crystal, symmetry, case, method, remark, result, experiment
Zn7Al, "P-6m2, No. 187", -, PET-MAD-S 1.6 (machine-learned potential), -, E_form 0.02 eV per atom, -
Cd3Zr, "P4/mmm, No. 123", -, PET-OMat-S (machine-learned potential), -, E_form -0.08 eV per atom, -
Li2CdSiTe4, "I-42m, No. 121", -, HSE06, -, calculated smallest direct gap 2.121 eV, -
PbSn2Se2Te, P3m1, -, BEEF-vdW, -, E_form -0.44 eV per atom, -
SrCaSn4Se6, "C2/m, No. 12", -, optB86b-vdW, -, E_form -1.02 eV per atom, -
SrPdAs, "Cmcm, No. 63", -, HSE06, -, volume 23.8 Å³ per atom, -
beta-tungsten monoboride, "Cmcm, No. 63", -, PBEsol, -, volume 10.3 Å³ per atom, WB (I41/amd): volume 10.27 Å³/atom (diffraction)
GaSc2BP4, "Pm, No. 6", -, HSE06, -, E_form -0.63 eV per atom, -
V3Si (trivanadium silicide), "Pm-3m, No. 221", -, PET-OMat-S (machine-learned potential), -, E_form -0.32 eV per atom, "V3Si (Pm-3n): formation enthalpy -36.9 kcal/mol, or -0.4 eV/atom (298 K)"
Mg2AlSi, "Amm2, No. 38", keeping the Mg2GaSi lattice, r2SCAN, -, EPC constant λ 0.323; mean free path of electrons at room temperature 17.47 nm, -
Zn8SnGe3O16, "Cm, No. 8", -, MACE-MPA-0 (machine-learned potential), -, bulk modulus B 147 GPa, -
K2SnGeBr6, R3, on the lattice of Ag2SnGeBr6, r2SCAN, doubtful: this method may have relaxed the cell to another structure than the given one, average electronic part of the relative permittivity 5.177, -
BeCd4S4Se, R3m, -, r2SCAN, -, electron band mass 0.17 m_e, -
BaTiMnP2O, "Pmmm, No. 47", keeping the BaTiMnAs2O lattice, BEEF-vdW, -, total magnetic moment per atom 0.53 μB per atom, -
Au2HgGeTe4, "I-42m, No. 121", keeping the Au2HgSiTe4 lattice, r2SCAN, without LO-TO splitting, highest phonon wavenumber at q = 0 (without LO–TO splitting) 213 cm-1, -
K2SnHfSe4, P2/m, +1.12% shear strain between [100] and [010], SOGGA, without LO-TO splitting, highest phonon wavenumber at q = 0 (without LO–TO splitting) 183 cm-1, -